DFT results

SrCaZrTiO6 (space group No. 82) by LDA -> density 5.000 g/cm^3, average nearest-neighbor distance 2.060 Å, a 5.487 Å, cell length c 8.002 Å, mean interatomic distance between strontium and its 8 nearest neighbouring atoms 2.650 Å, mean interatomic distance between calcium and its 8 nearest neighbouring atoms 2.570 Å
NiTe, slab model of the (11-20) surface, roughly 8 angstroms thick by PBEsol -> work function φ 4.63 eV
ordered Mg0.5Zn0.5O (space group No. 156) by HSE06@PBE -> calculated band gap 3.31 eV [lab value: Mg0.5Zn0.5O (alloy, P63mc): band gap = 4.5 eV (film)]
rutile IrO2 (100) surface, 9.0 Å slab by PBEsol -> density of electronic states g(E) within roughly 0.2 eV on either side of the Fermi level 0.688 states/eV per atom
CuNi (110) surface (space group No. 123), 5.3 Å slab by PBEsol -> work function φ 4.95 eV
AgGaTe2 (space group No. 122) by PBE -> density 5.681 g/cm^3, average nearest-neighbor distance 2.711 Å, a 6.405 Å, cell length c 12.34 Å, mean interatomic distance between gallium and its 4 nearest neighbouring atoms 2.681 Å [lab value: density = 6.05 g/cm³ (chalcopyrite, X-ray), a = 6.301, c = 11.96 Å (chalcopyrite, 298 K)]
ordered Sn0.5Si0.25Ge0.25 (space group No. 115) by PBE+D3 (remark: doubtful: so small a gap may close between the k-points) -> calculated band gap 0.09 eV
ordered Zr0.4Ti0.6N (100) surface (space group No. 12), 13.5 Å slab by PBE -> work function φ 3.62 eV